DFT results

holmium manganite (HoMnO₃) [P6₃cm, No. 185] by revPBE+D3 → elastic stiffness constant C33 323 GPa, elastic stiffness constant C44 92.3 GPa, elastic stiffness constant C66 53.1 GPa
chalcopyrite cadmium germanium arsenide [I4̄2d, No. 122] by LAK → a-axis lattice constant 6.095 Å, cell length c 11.526 Å; vs lab value: a = 5.943, c = 11.217 Å (chalcopyrite, 298 K)
tetragonal cerium dicarbide by vdW-DF2 → a-axis lattice constant 3.947 Å, cell length c 6.547 Å; vs lab value: a = 3.875, c = 6.477 Å (CaC2 type, 5 K, neutron diffraction)
α-bismuth trioxide by PET-OMat (a learned potential that was trained on PBE), at its own relaxed structure and not DFT's → average volume per atom 17.1 Å³/atom; vs lab value: volume 16.47 Å³/atom (diffraction)
K1 Sb1 Se2 [P1̄, No. 2] by GGA-PBE → average volume per atom 34.6 Å³/atom; vs lab value: volume 30.48 Å³/atom (diffraction)
S3 Sn1 Zr1 [Pnma, No. 62] by HSE → average volume per atom 25.4 Å³/atom; vs lab value: volume 23.63 Å³/atom (295 K, diffraction)
chalcopyrite copper gallium selenide [I4̄2d, No. 122], single point on the r2SCAN geometry by CAM-B3LYP → theoretical smallest direct band-gap energy E_g,dir 3.81 eV; vs lab value: band gap 1.68 eV (chalcopyrite, 300 K)
mercurous sulphate (Hg₂SO₄) [P2/c, No. 13] by optB88-vdW → theoretical electronic band gap 1.96 eV
Co2MnGe [Fm-3m] by DFT-LDA → a-axis lattice constant 5.595 Å; vs lab value: a = 5.743 Å (L2_1 full Heusler)
Cs2 O12 Te1 W3 [P6₃, No. 173] by vdW-DF2 → aggregate shear modulus 26.3 GPa, E_iso 67.5 GPa, isotropic Poisson ratio ν 0.281, elastic stiffness constant C11 131 GPa, elastic stiffness constant C12 54.9 GPa, elastic stiffness constant C13 27.7 GPa
Ce1 Sn3 [Pm3̄m, No. 221] by rev-vdW-DF2 → average volume per atom 25.9 Å³/atom; vs lab value: volume 26.14 Å³/atom (diffraction)
B3 aluminum arsenide by r²SCAN+D3 → transverse optical phonon frequency at the Γ point 363 1/cm; vs lab value: zone-centre TO phonon 361 cm⁻¹
A15 V3Si [Pm-3n] by r²SCAN+D4 → bulk modulus B_0 210 GPa; vs lab value: bulk modulus 176 GPa (300 K)
cementite (iron carbide) [Pnma, No. 62] by rVV10 → total magnetic moment per atom 1.34 Bohr magnetons per atom; vs lab value: saturation moment per atom 1.2 μB (cementite, 291 K, average per Fe atom at 18 C)
rock-salt cadmium(II) oxide by GGA-PBE → formation energy from the elements -1.01 eV/atom; vs lab value: formation enthalpy -257 kJ/mol, or -1.33 eV/atom (rock salt, 298.15 K, dissolution calorimetry in 37% HCl)
delafossite cuprous ferrite [R3̄m, No. 166] by rVV10 (remark: the same as without the splitting, since it is a metal in rVV10) → highest Γ phonon frequency (with NAC) 648 1/cm
cubic mercury(II) fluoride by B3LYP → average volume per atom 14.8 Å³/atom; vs lab value: volume 14.17 Å³/atom (diffraction)
Cs2 Hg6 S7 [P4₂nm, No. 102], geometry optimized at the r²SCAN+rVV10 level by r²SCANh → theoretical smallest direct band-gap energy E_g,dir 1.52 eV; vs lab value: band gap 1.63 eV (single crystal, direct, undoped)
K3Nb2AsSe11 [Cc], on the r2SCAN+rVV10 structure by HISS → theoretical electronic band gap 2.24 eV
Be4 H2 O9 Si2 [Cmc2₁, No. 36] by BEEF-vdW → aggregate shear modulus 74.8 GPa, E_iso 170 GPa, isotropic Poisson ratio ν 0.137, elastic stiffness constant C11 222 GPa, elastic stiffness constant C12 17.5 GPa, elastic stiffness constant C13 26.8 GPa
Ti3SiC2 [P63/mmc] by PBEsol, Reuss's bound at 300 K, on the crystal relaxed again in that → bulk modulus B_0 190 GPa; vs lab value: bulk modulus 187 GPa (polycrystal)
YAg [Pm-3m] by BLYP → a-axis lattice constant 3.695 Å; vs lab value: a = 3.619 Å (300 K)
delafossite CoPdO2 [R-3m] by vdW-DF3-opt2 → formation energy from the elements -1.02 eV/atom
Zr3Al [Pm-3m] by HSE → elastic stiffness constant C33 162 GPa, elastic stiffness constant C44 80.3 GPa, elastic stiffness constant C66 80.3 GPa
potassium ferrite (KFeO₂) [Pbca, No. 61] by optB86b-vdW → average volume per atom 15.2 Å³/atom; vs lab value: volume 15.55 Å³/atom (diffraction)
iridium(IV) sulfide (IrS₂) [Pnma, No. 62] by HSE → average volume per atom 16.5 Å³/atom; vs lab value: volume 16.54 Å³/atom (diffraction)
tellurium-I by r²SCAN0 → theoretical smallest direct band-gap energy E_g,dir 2.15 eV; vs lab value: band gap 0.32 eV (298 K)
rock-salt niobium(IV) carbide by GGA-PBEsol → formation energy from the elements -0.62 eV/atom; vs lab value: formation enthalpy -33.2 kcal/mol (298 K)
beta-K2SO4-type barium orthosilicate by rVV10 → average volume per atom 16.3 Å³/atom; vs lab value: volume 15.84 Å³/atom (diffraction)
1T-HfTe2 [P-3m1] by vdW-DF3-opt2 → average volume per atom 29.6 Å³/atom
antifluorite disodium sulfide by HSE → bulk modulus B_0 30 GPa; vs lab value: bulk modulus 49.4 GPa (antifluorite, isothermal, literature value used as model input)
Ga2 Ru1 [Fddd, No. 70] by LAK → a-axis lattice constant 4.781 Å, cell parameter along the b axis 8.326 Å, cell length c 8.778 Å; vs lab value: a = 8.19, c = 8.712 Å (orthorhombic TiSi2 type, ceramic, powder XRD, on the paper's own axes)